Calculations on Zr3Si3Sb8 [P-6] with DFT-PBEsol yield a density of electronic states g(E) within roughly 0.4 eV on either side of the Fermi level of 0.618 states/eV per atom.
With DFT-r2SCAN, we obtain for Ta3CN2 [C2/m] (-1% uniaxial strain along [100]) a density of electronic states g(E) within roughly 0.4 eV on either side of the Fermi level of 0.343 states/eV per atom, a strain-induced change in total energy of 1.472 meV atom⁻¹ and an axial stress under uniaxial loading (tensile positive) of -3.873 GPa.
With DFT-PBEsol, we obtain for Ca2Cu3O4Cl2 [I4/mmm] a density of electronic states g(E) within roughly 0.4 eV on either side of the Fermi level of 0.258 states/eV per atom, a spin polarization around the Fermi energy of -1.83 % and a maximum atom-resolved spin moment of 0.408 μ_B.
Calculations on ZrTaCu2 [P4mm] (at 2 GPa) with DFT-PBE yield a density of electronic states g(E) within roughly 0.4 eV on either side of the Fermi level of 0.870 states/eV per atom.
With DFT (LDA), we obtain for strontium cadmium iridium oxide (Sr3CdIrO6) [R-3c] (-1.6% biaxial strain parallel to (0001)) (remark: doubtful) a density of electronic states g(E) within roughly 0.4 eV on either side of the Fermi level of 0.367 states/eV per atom, a spin polarization around the Fermi energy of -19.67 % and a strain-induced change in total energy of 5.192 meV atom⁻¹.
With DFT (LDA), we obtain for PtSnTa2Se8 [P3m1] a density of electronic states g(E) within roughly 0.4 eV on either side of the Fermi level of 0.350 states/eV per atom.
Calculations on iron germanide (FeGe2) [Fmmm] with DFT-r2SCAN yield a density of electronic states g(E) within roughly 0.4 eV on either side of the Fermi level of 0.303 states/eV per atom and a maximum atom-resolved spin moment of 1.847 μ_B. Experiment gives FeGe2 (tetragonal Al2Cu type, I4/mcm) an ordered moment of 1.2 μB (for Fe).
Calculations on barium vanadium oxide (Ba3VO5) [I4/mcm] with vdW-DF-cx (remark: doubtful) yield a density of electronic states g(E) within roughly 0.4 eV on either side of the Fermi level of 0.341 states/eV per atom and a spin polarization around the Fermi energy of 81.56 %.
With DFT-PBE, we obtain for CrTaNbC3 [Amm2] (spins alternating (100) planes) a density of electronic states g(E) within roughly 0.4 eV on either side of the Fermi level of 0.330 states/eV per atom and a maximum atom-resolved spin moment of 2.191 μ_B.
Calculations on titanium vanadium niobium oxide (TiV2NbO8) [Pm] with DFT-PBEsol yield a density of electronic states g(E) within roughly 0.4 eV on either side of the Fermi level of 0.378 states/eV per atom, a spin polarization around the Fermi energy of 76.26 % and a maximum atom-resolved spin moment of 1.250 μ_B.
Calculations on titanium niobium nitride (TiNb2N3) [P4/mmm] (+2.25% [110]/[001] shear strain) with DFT-PBEsol yield a density of electronic states g(E) within roughly 0.4 eV on either side of the Fermi level of 0.464 states/eV per atom, a strain-induced change in total energy of 1.532 meV atom⁻¹ and a shearing stress of 2.295 GPa.
Calculations on Te2SeO9 [P-3m1] (under an applied pressure of 12 GPa) with DFT-PBE (remark: doubtful) yield a density of electronic states g(E) within roughly 0.4 eV on either side of the Fermi level of 0.257 states/eV per atom.
With WC, we obtain for MnNb4C2S4 [P2/m] (+3% axial strain in the [100] direction) a density of electronic states g(E) within roughly 0.4 eV on either side of the Fermi level of 0.460 states/eV per atom, a spin polarization around the Fermi energy of -11.24 % and a maximum atom-resolved spin moment of 1.952 μ_B.
With DFT-PBEsol, we obtain for Si2CGe [P3m1] ((0001) biaxial strain, ε∥ = +3%, ε⊥ = 0) a density of electronic states g(E) within roughly 0.4 eV on either side of the Fermi level of 0.164 states/eV per atom.
Calculations on W2GeSiO8 [Cmm2] with DFT-PBE yield a density of electronic states g(E) within roughly 0.4 eV on either side of the Fermi level of 0.273 states/eV per atom.
With r²SCAN+rVV10, we obtain for molybdenum tungsten aluminum nitride (MoWAl2N4) [P3m1] a density of electronic states g(E) within roughly 0.4 eV on either side of the Fermi level of 0.570 states/eV per atom.